Calculated properties

TiCu (Pmma) by MACE-MPA-0 (machine-learned potential) (remark: without LO-TO splitting) → highest Γ-point phonon frequency 233 cm-1
Ta$_{6}$W$_{4}$CuRh (I4/mmm) by HISS → theoretical energy band gap 0.00 eV
Ba2GaSn (Amm2) by DFT-PBEsol → N(E) within ~0.2 eV of E$_{F}$ 0.818 states/eV per atom, ⟨v$_{F}$⟩ 2.207 10⁵ m/s, modulus of rigidity (Hill average) 15.16 GPa, E$_{Hill}$ 38.35 GPa, unscreened plasma energy averaged over polarisation directions 1.829 eV, directionally averaged resistivity–mean free path product 37.49 10⁻¹⁶ Ω m²
CsLi$_{3}$Br$_{4}$ (Pm-3m) by DFT-r2SCAN (remark: doubtful: it includes the strain energy of another functional's geometry) → mixing enthalpy with respect to Fm-3m LiBr and Fm-3m CsBr 314.9 meV/atom
Ni$_{4}$GaAlSn$_{2}$ (Pmmm) by DFT-r2SCAN → atomic volume 13.7 Å3/atom
Cu$_{2}$PS$_{4}$ (I-42m) by DFT-r2SCAN → atomic volume 19.4 Å3/atom
B$_{6}$P$_{2}$AsSb$_{3}$ (P3m1), -2.4% (10-10) biaxial strain by DFT-HSE06 → theoretical minimum direct band gap 0.937 eV, energy relative to the unstrained structure 19.82 meV/atom, average in-plane stress (tensile positive) -9.358 GPa
Ti2AlN (P63/mmc), +1% biaxial strain in the (0001) plane by DFT (LDA) → N(E) within ~0.2 eV of E$_{F}$ 0.476 states/eV per atom, energy relative to the unstrained structure 2.698 meV/atom, average in-plane stress (tensile positive) 3.468 GPa
NbWS4 (P2/m) by rVV10 → atomic volume 19.4 Å3/atom
θ-Al2O3 (C2/m), -1% biaxial strain in the (001) plane by HSE06+BSE → binding energy of the first direct exciton 0.539 eV, energy of the lowest optically active exciton 6.483 eV, index of refraction n at a wavelength of 589 nm accounting for electron-hole attraction 1.765; vs measured: unstrained Al2O3 (R-3c): exciton binding = 0.13 eV (from a model of the critical points, by vacuum ultraviolet spectroscopy); unstrained Al2O3 (sapphire, R-3c): refractive index = 1.761 (single crystal, at 775 nm)
HfNbSi (Ima2) by PET-OMat-S (machine-learned potential) → wavenumber of the lowest-lying optical phonon at the Brillouin zone centre (negative if imaginary) 114.7 cm-1
Zn$_{3}$TeS$_{2}$ (I2$_{1}$2$_{1}$2$_{1}$), +1% (001) biaxial strain by DFT-r2SCAN → static k value 16.8
ZrPdAg (P4/nmm) by TM → formation enthalpy -0.35 eV per atom
Ta$_{5}$Pt (Cmmm) by DFT-PBEsol → N(E) within ~0.2 eV of E$_{F}$ 0.680 states/eV per atom, modulus of rigidity (Hill average) 82.96 GPa, E$_{Hill}$ 222.2 GPa, Poisson's ratio (Voigt–Reuss–Hill average) 0.339, polycrystalline longitudinal sound velocity 4.373 km s⁻¹, polycrystalline transverse sound velocity 2.159 km s⁻¹
LaCoPt$_{2}$Al$_{2}$ (Cccm) by DFT-PBEsol → calculated density 10.50 g/cm3, nearest-neighbor distance averaged over all atoms 2.604 Å, a 5.451 Å, lattice constant b 9.607 Å, lattice constant c 7.753 Å, average distance from Pt to its 8 nearest neighbors 2.635 Å
RbHSe (P-1) by DFT-PBEsol → static k value 6.3